Calculated properties

The (001) face of AgLiF₄ [No. 14] (4.0 Å film) was studied in r²SCAN, where its VBM depth below vacuum equals 8.63 eV.
Within PBE+D3(BJ), the (001) face of CsBSe₃ [No. 14] (12.2 Å film) is found to have a VBM depth below vacuum of 4.38 eV.
Within HSE06@PBE, the (100) surface of In2AlSb3 [I-4m2] (9.1 Å film) is found to have a VBM depth below vacuum of 4.89 eV.
The (100) face of Al₄N₃F₃ [No. 5] (16.4 Å film) was studied in PBEsol, where its VBM depth below vacuum equals 4.80 eV.
Within LDA, the (10-10) face of CdPb₂S₂Se [No. 164] (7.1 Å film) is found to have a VBM depth below vacuum of 5.24 eV.
Within r²SCAN, the (11-20) face of norsethite MgBaC₂O₆ [No. 166] (10.1 Å film) is found to have a VBM depth below vacuum of 6.88 eV.
Within PBE+D3(BJ), a sheet of rhombohedral Bi2Se3 [R-3m] (1 layer) is found to have a VBM depth below vacuum of 5.94 eV.
Within PBE, the (100) face of LaSi₂TaO₈ [No. 119] (3.4 Å film) is found to have a VBM depth below vacuum of 6.67 eV.
Within PBE, the (100) face of monoclinic Ga₂O₃ (6.0 Å film) is found to have a VBM depth below vacuum of 7.01 eV.
Within PBEsol, the (0001) surface of beta-Ge3N4 [P63/m] (4.6 Å film) is found to have a VBM depth below vacuum of 6.14 eV.
The (110) face of diamond cubic Si (11.5 Å film, hydrogen-capped) was studied in vdW-DF-cx, where its VBM depth below vacuum equals 4.77 eV.
Within rev-vdW-DF2, a two-dimensional crystal of BiSnSbTe₄ [No. 160] (2 layers) (remark: doubtful) is found to have a VBM depth below vacuum of 5.03 eV.
The (001) face of InYN₂ [No. 141] (9.4 Å film) was studied in r2SCAN+rVV10, where its VBM depth below vacuum equals 3.93 eV.
The (001) face of rock-salt PbTe (13.1 Å film) was studied in LDA, where its VBM depth below vacuum equals 4.94 eV. Experimentally, PbTe (Fm-3m) has an ionisation energy of 5 eV (sum of gap and electron affinity).
The (100) face of AlGa₂Sb₃ [No. 44] (8.7 Å film) was studied in PBE+D3(BJ), where its VBM depth below vacuum equals 4.63 eV.
Within revPBE, the (100) face of AlGaS₃ [No. 12] (7.6 Å film) is found to have a VBM depth below vacuum of 6.15 eV.
The (11-20) face of ordered Si₀.₅Ge₀.₂₅Sn₀.₂₅ [No. 160] (6.2 Å film, hydrogen-capped) was studied in PBE, where its VBM depth below vacuum equals 4.78 eV.
Within PBE+D3(BJ), a two-dimensional crystal of Zr₂HfSe₆ [No. 162] (2 layers) is found to have a VBM depth below vacuum of 5.47 eV.
A sheet of orthorhombic GeS [Pnma] (5 layers) was studied in vdW-DF-cx, where its VBM depth below vacuum equals 5.02 eV. In the lab, GeS (orthorhombic (GeS-type, Pnma)) shows an ionisation energy of 5.7 eV (photoemission).
Within revPBE+D3(BJ), the (010) surface of Cd4SSe3 [Cm] (10.6 Å film) is found to have a VBM depth below vacuum of 5.75 eV.
The (110) face of Ge₂N₂O [No. 44] (8.8 Å film) was studied in HSE06, where its VBM depth below vacuum equals 7.71 eV.
Within PBE, a two-dimensional crystal of Ga₃Al₅Te₄Se₄ (remark: doubtful) is found to have a VBM depth below vacuum of 5.11 eV.
Within PBE0@PBE, a two-dimensional crystal of AlPN₂ [No. 12] (1 layer) is found to have a VBM depth below vacuum of 6.89 eV.
Within HSEsol, the (111) surface of ceria (CeO2) [Fm-3m] (6.3 Å film) is found to have a VBM depth below vacuum of 7.21 eV. When CeO2 (Fm-3m) is measured, the ionisation energy is 7.7 eV (film, (111) face, photoelectron spectroscopy).